{"compound": "CuKSe", "space_group": "No. 129", "lab value": "CuKSe (P63/mmc): volume = 24.06 Å³/atom (diffraction)", "method": "DFT-r2SCAN", "average volume per atom [Å^3/atom]": 22.8}
{"compound": "NH3BH3", "space_group": "No. 36", "lab value": "NH3BH3 (Pmn21): volume = 8.22 Å³/atom (200 K, diffraction)", "method": "r2SCAN+D4", "average volume per atom [Å^3/atom]": 7.5}
{"compound": "OsVTiSi", "space_group": "No. 216", "method": "DFT-PBE", "average volume per atom [Å^3/atom]": 13.9}
{"compound": "Cr3Pt3Cs4S8", "space_group": "No. 35", "method": "DFT-PBE", "average volume per atom [Å^3/atom]": 28.0}
{"compound": "Cs2SnGeI6", "space_group": "I4/m", "method": "r2SCAN+rVV10", "average volume per atom [Å^3/atom]": 43.5}
{"compound": "CrK2P2", "space_group": "No. 72", "method": "DFT-r2SCAN", "average volume per atom [Å^3/atom]": 27.2}
{"compound": "CuLaSi", "space_group": "No. 194", "lab value": "volume = 21.41 Å³/atom (diffraction)", "method": "DFT-r2SCAN", "average volume per atom [Å^3/atom]": 21.5}
{"compound": "Bi2Tl3O4Br3", "space_group": "No. 123", "method": "r2SCANh", "average volume per atom [Å^3/atom]": 21.9}